Simulation summary

## L12 MnPt3 (Pm-3m), at 12 GPa
PET-OMat-S (machine-learned potential) results
volume: 14.3 Å^3/atom
measured: MnPt3 (Pm-3m) at ambient pressure: volume 14.80 Å³/atom (diffraction)

## cubic perovskite CsCdF₃
WC results
volume: 17.8 Å^3/atom